DFT (PBE) predicts that intermetallic TaAl (space group P4/mmm) (remark: without LO-TO splitting) has a highest phonon wavenumber at q = 0 (without LO–TO splitting) of 294 cm-1. r2SCAN meta-GGA predicts that ordered Hf<sub>0.5</sub>Ti<sub>0.5</sub>O<sub>2</sub> (space group P-4m2) has a calculated lowest direct bandgap of 2.858 eV. PBE+U predicts that sodium lithium nickel fluoride (NaLiNiF<sub>4</sub>) (space group P4<sub>1</sub>22) has an average volume per atom of 12.3 Å3/atom. When Si0.75Ge0.25 (diamond-type random alloy, Fd-3m) is measured, the highest zone-centre phonon is 502 cm⁻¹ (film, 300 K, Raman scattering). DFT (PBEsol) predicts that ordered Si<sub>0.75</sub>Ge<sub>0.25</sub> (space group P-4m2) (remark: without LO-TO splitting) has a highest phonon wavenumber at q = 0 (without LO–TO splitting) of 486 cm-1. In experiments on CdP4 (P21/c), the volume is 20.67 Å³/atom (diffraction). DFT (PBEsol) predicts that CdP4 (space group P41212) has an average volume per atom of 20.1 Å3/atom. MACE-MPA-0+D3(BJ) (machine-learned potential) predicts that tantalum niobium selenide (TaNbSe<sub>5</sub>) (space group Pmn2<sub>1</sub>) (remark: without LO-TO splitting) has a highest phonon wavenumber at q = 0 (without LO–TO splitting) of 359 cm-1. PET-OMAD-S (machine-learned potential) predicts that CdZn2 (space group P6/mmm) (remark: without LO-TO splitting) has a highest phonon wavenumber at q = 0 (without LO–TO splitting) of 181 cm-1. DFT (PBE) gives CdB2ZrO6 (space group R-3) a cell parameter a of 4.960 Å, a lattice parameter c of 15.98 Å, a crystal density of 4.701 g/cm^3 and a mean nearest-neighbour (NN) spacing of 1.558 Å. PBEsol+D3(BJ) gives indium gallium aluminum oxide (InGaAl2O6) (space group Cm) (remark: doubtful: it includes the strain energy of another functional's geometry) a ΔH<sub>f</sub> of -2.34 eV atom⁻¹. DFT (PBEsol) gives hafnium zirconium tantalum sulfide (HfZrTa<sub>2</sub>S<sub>8</sub>) (space group P422) (in the HfZrTi<sub>2</sub>S<sub>8</sub> lattice) (remark: doubtful: the average over energy may be far from the value at the Fermi level itself, and can even change the other way) a density of electronic states g(E) within roughly 0.4 eV on either side of the Fermi level of 0.566 states/eV per atom. DFT (PBEsol) gives aluminum indium nitride (Al<sub>5</sub>InN<sub>6</sub>) (space group C2/m) a mean bond length between the Al site and its 6 nearest neighbours of 2.065 Å. DFT (PBE) predicts that tungsten molybdenum rhenium sulfide (W<sub>2</sub>MoReS<sub>8</sub>) (space group Pmm2) (under biaxial strain of +1.5% in the (010) plane, other dimensions fixed) has a density of electronic states g(E) within roughly 0.4 eV on either side of the Fermi level of 0.238 states/eV per atom.